{"compound": "BaSiH2", "space_group": "Pnma", "method": "r2SCAN", "average volume per atom [Å3/atom]": 18.6}
{"compound": "Y3Al7C7", "space_group": "P-3", "method": "r2SCAN", "average volume per atom [Å3/atom]": 13.0}
{"compound": "CuInCl4", "space_group": "I-4", "method": "rev-vdW-DF2", "average volume per atom [Å3/atom]": 26.0}
{"compound": "WSeBr4", "space_group": "Cc", "method": "r2SCAN", "average volume per atom [Å3/atom]": 33.6}
{"compound": "Tl4Nb2O7", "space_group": "P-3m1", "method": "r2SCAN", "average volume per atom [Å3/atom]": 20.5}
{"compound": "Co2VSn", "space_group": "Fm-3m", "method": "r2SCAN", "average volume per atom [Å3/atom]": 13.3, "experimental value": "volume 13.46 Å³/atom (diffraction)"}
{"compound": "AgPbSeI", "space_group": "P3m1", "method": "r2SCAN", "average volume per atom [Å3/atom]": 32.2}
{"compound": "BaGe5", "space_group": "Imma", "method": "r2SCAN", "average volume per atom [Å3/atom]": 23.8, "experimental value": "volume 23.24 Å³/atom (293 K, diffraction)"}
{"compound": "BaVO3F", "space_group": "Pnma", "method": "r²SCANh", "average volume per atom [Å3/atom]": 16.8}
{"compound": "Sr3CdZn5O9", "space_group": "Cc", "method": "r2SCAN", "average volume per atom [Å3/atom]": 14.7}
{"compound": "KLiSiS3", "space_group": "P21/c", "method": "r2SCAN", "average volume per atom [Å3/atom]": 24.9}
{"compound": "Cs2Li3MgAs2", "space_group": "P3m1", "method": "r2SCAN", "average volume per atom [Å3/atom]": 31.6}
{"compound": "Ba2SrSi", "space_group": "Pnma", "method": "r2SCAN", "average volume per atom [Å3/atom]": 44.1}
{"compound": "InCrS3", "space_group": "R3c", "method": "r2SCAN", "average volume per atom [Å3/atom]": 19.5}
{"compound": "PdV2S6", "space_group": "C2/m", "method": "r²SCAN+rVV10", "average volume per atom [Å3/atom]": 17.6}
{"compound": "SrGe2O5", "space_group": "P-1", "method": "r2SCAN", "average volume per atom [Å3/atom]": 12.0}
{"compound": "NbCoB2", "space_group": "Pnma", "method": "r2SCAN", "average volume per atom [Å3/atom]": 9.5, "experimental value": "volume 9.72 Å³/atom (diffraction)"}
{"compound": "SrHgGeSe4", "space_group": "Ama2", "method": "r2SCAN", "average volume per atom [Å3/atom]": 28.5, "experimental value": "volume 27.61 Å³/atom (293 K, diffraction)"}
{"compound": "CaLaPd", "space_group": "Pnma", "method": "r2SCAN", "average volume per atom [Å3/atom]": 28.7}
{"compound": "MgPd4In3", "space_group": "Im-3m", "method": "PBEsol", "average volume per atom [Å3/atom]": 16.7}
{"compound": "BaAl2Te4", "space_group": "P4/nbm", "method": "r²SCAN+rVV10", "average volume per atom [Å3/atom]": 35.2, "experimental value": "volume 34.77 Å³/atom (diffraction)"}
{"compound": "LaPtSn3", "space_group": "I4mm", "method": "r2SCAN", "average volume per atom [Å3/atom]": 25.8}
{"compound": "ScAuSi", "space_group": "P63mc", "method": "r2SCAN", "average volume per atom [Å3/atom]": 17.8, "experimental value": "ScAuSi (P-6m2): volume 17.42 Å³/atom (diffraction)"}
{"compound": "SrZnNBr", "space_group": "Cmcm", "method": "r2SCAN", "average volume per atom [Å3/atom]": 25.0}